First-principles data

DFT (PBEsol) run on ilmenite NiTiO3, +2% [0001] uniaxial strain finished: magnetic moment = 0.40 μB/atom [experiment: unstrained NiTiO3 (R-3): saturation moment per atom = 0.446 μB (in a saturating field, 1.5 K, pulsed-field magnetisation)]
r²SCANh run on ordered Cd0.75Hg0.25Te (Amm2) finished: computed smallest direct gap = 1.067 eV [experiment: Cd0.75Hg0.25Te (alloy, F-43m): optical gap = 1.03 eV (film, electrodeposited, annealed at 300 C, optical absorption)]
HSE06 hybrid DFT run on Li6PO5Cl (F-43m) (remark: doubtful) finished: hole mass (harmonic mean over directions) = 2.966 m_e
DFT (PBEsol) run on K3RbHgP2 (R3m) finished: electron effective mass = 0.29 m_e
rev-vdW-DF2 run on ZrTa2SnSe8 (P2/m), -2% [010] uniaxial strain finished: volume = 24.2 Å³/atom
HSE06 hybrid DFT run on InS (Pnnm), shear strain of +2.25% between the [010] and [100] directions finished: computed band gap = 2.10 eV [experiment: unstrained InS (β, orthorhombic, Pnnm): band gap = 2.07 eV (indirect)]
optB88-vdW run on BaZnO2 (P3_121), under biaxial strain of -2.4% in the (10-10) plane finished: electron effective mass = 0.37 m_e
BEEF-vdW run on Co3Au3In2 (Pm) finished: magnetic moment = 0.00 μB/atom